{"compound": "LaYTaNbO8", "space_group": "P2, monoclinic", "system": "(001) biaxial strain, ε = -0.75%", "method": "HSE06@PBE", "calculated smallest direct gap [eV]": 5.739}
{"compound": "Pb2CGe", "space_group": "P3m1", "method": "PET-OMat-S (machine-learned potential)", "bulk modulus [GPa]": 45}
{"compound": "GeSi4", "space_group": "R3m", "method": "DFT-PBEsol", "density [g/cm³]": 2.993, "mean distance to the nearest neighbour [Å]": 2.360, "lattice constant a [Å]": 3.873, "lattice constant c [Å]": 47.41, "mean distance from the Ge site to its 4 nearest neighbours [Å]": 2.386}
{"compound": "B2 AlNi", "space_group": "Pm-3m", "system": "+1.5% biaxial strain in the (111) plane", "method": "DFT-PBEsol", "density of states within about 0.2 eV of the Fermi level [states/eV per atom]": 0.422, "mean Fermi velocity [10⁵ m/s]": 7.239, "energy relative to the unstrained cell [meV/atom]": 6.117, "mean in-plane stress, positive in tension [GPa]": 5.537}
{"compound": "YSc2Al2P5", "space_group": "R3m", "method": "MACE-MPA-0 (machine-learned potential)", "lowest optical phonon at the zone centre (negative if imaginary) [cm⁻¹]": 58.92}
{"compound": "TiCoGe2", "space_group": "Pmn21, orthorhombic", "method": "AM05", "density of states within about 0.2 eV of the Fermi level [states/eV per atom]": 0.590}
{"compound": "Tl2ClBr", "space_group": "R-3m, rhombohedral", "method": "DFT-PBE", "remark": "doubtful", "hole mass (harmonic mean over directions) [m_e]": 0.388}
{"compound": "CuO", "space_group": "P42/mmc", "system": "-2% uniaxial strain along [100]", "measured": "unstrained CuO (C2/c): volume = 10.13 Å³/atom (diffraction)", "method": "DFT-PBEsol", "volume [Å³ per atom]": 11}
{"compound": "TiTaNbRu3", "space_group": "Amm2, orthorhombic", "system": "-3.6% biaxial strain in (010), no Poisson relaxation", "method": "DFT-r2SCAN", "density of states within about 0.2 eV of the Fermi level [states/eV per atom]": 0.706, "energy relative to the unstrained cell [meV/atom]": 78.30, "mean in-plane stress, positive in tension [GPa]": -24.04}
{"compound": "TaNb2CN2", "space_group": "Imm2, orthorhombic", "system": "(010) biaxial strain, ε = -1%", "method": "PET-OMat-S (machine-learned potential)", "energy relative to the unstrained cell [meV/atom]": 4.291, "mean in-plane stress, positive in tension [GPa]": -6.561}
{"compound": "NiCu", "space_group": "P-6m2, hexagonal", "method": "DFT-PBE", "remark": "doubtful", "density of states within about 0.2 eV of the Fermi level [states/eV per atom]": 1.241}
{"compound": "Cs2ClBr", "space_group": "P4/mmm", "system": "+1.5% biaxial strain in the (001) plane", "method": "DFT-r2SCAN", "volume [Å³ per atom]": 39}
{"compound": "MgTe3", "space_group": "P-421m, tetragonal", "system": "(001) biaxial strain, ε = -3%", "method": "HSE06@PBE", "calculated band gap [eV]": 0.8}
{"compound": "RbFeGe3O8", "space_group": "C2, monoclinic", "method": "PBE+U", "largest spin moment on one atom [μB]": 4.250}
{"compound": "V2SSe3", "system": "2D form, with the lattice vectors of W2SSe3", "method": "DFT-r2SCAN", "remark": "doubtful", "mean electron mass [electron masses]": 0.66}
{"compound": "half-Heusler VFeSb", "system": "with the lattice vectors of NbFeSb", "method": "PET-OMat-S (machine-learned potential)", "remark": "without LO-TO splitting", "top optical phonon [cm⁻¹]": 231}
{"compound": "ScGa2AlO6", "space_group": "R3, rhombohedral", "system": "(0001) biaxial strain, ε = -2.25%", "method": "DFT-PBEsol", "mean electron mass [electron masses]": 0.39}
{"compound": "Sr4HfO6", "space_group": "R-3c", "method": "DFT-PBEsol", "remark": "doubtful: it includes the strain energy of another functional's geometry", "energy of formation [eV per atom]": -3.2}
{"compound": "TeSnO4", "space_group": "Cmmm, orthorhombic", "method": "SevenNet-l3i5 (machine-learned potential)", "shear modulus (Hill average) [GPa]": 59.86, "Young's modulus (Hill average) [GPa]": 159.2}
{"compound": "TaFe3", "space_group": "Fm-3m, cubic", "method": "MACE-MPA-0 (machine-learned potential)", "longitudinal speed of sound in a polycrystal [km/s]": 5.177, "transverse speed of sound in a polycrystal [km/s]": 2.612, "elastic Debye temperature [K]": 370.9}
{"compound": "ZnAl6SnN8", "space_group": "Pm, monoclinic", "method": "r2SCAN+D3(BJ)", "mean electron mass [electron masses]": 0.28}
{"compound": "Li2Cd2NP", "space_group": "R3m, rhombohedral", "system": "with the lattice vectors of Li2Mg2NP", "method": "PBE+D3(BJ)", "density of states within about 0.2 eV of the Fermi level [states/eV per atom]": 0.043}
{"compound": "GeSiO4", "space_group": "Cmmm", "system": "+0.75% biaxial strain in the (001) plane", "method": "GW (G₀W₀@PBE)", "calculated band gap [eV]": 4.8}
{"compound": "Ni3Bi2PtO8", "space_group": "P-1, triclinic", "method": "PBE+U", "largest spin moment on one atom [μB]": 1.760}
{"compound": "Fe3Ni3Se4", "space_group": "Cm", "method": "DFT-PBEsol", "volume [Å³ per atom]": 16}
{"compound": "CdMnTe2", "space_group": "R3m, rhombohedral", "method": "DFT-PBE", "remark": "not the ground state", "volume [Å³ per atom]": 34}
{"compound": "Sr3Ti2SnO9", "space_group": "P4/mmm, tetragonal", "system": "uniaxial [001] strain of -0.8%", "method": "DFT-PBE", "remark": "doubtful", "hole mass (harmonic mean over directions) [m_e]": 1.151}
{"compound": "Co2Cu3", "space_group": "R-3m, rhombohedral", "method": "DFT-PBEsol", "energy of formation [eV per atom]": 0.1}
{"compound": "MoReS2Se2", "system": "2D form, +4.5% in-plane uniaxial strain perpendicular to the shortest lattice vector, other dimensions fixed", "method": "rSCAN", "remark": "doubtful", "work function [eV]": 5.1}
{"compound": "CoAg", "space_group": "P63/mmc", "system": "spins alternating (11-20) planes", "method": "DFT-PBE", "net moment [μB per atom]": 0.0}
{"compound": "Al8P2As3Sb3", "space_group": "P3m1, trigonal", "system": "uniaxial [0001] strain of +2.4%", "method": "PET-MAD-S 1.6 (machine-learned potential)", "energy relative to the unstrained cell [meV/atom]": 5.317, "uniaxial stress, positive in tension [GPa]": 2.892}
{"compound": "AgCrHfS4", "space_group": "P2/m", "system": "+1.6% uniaxial strain along [100]", "method": "DFT (LDA)", "remark": "doubtful: the k-mesh, or the interpolation on it, may be too coarse", "net moment [μB per atom]": 0.4}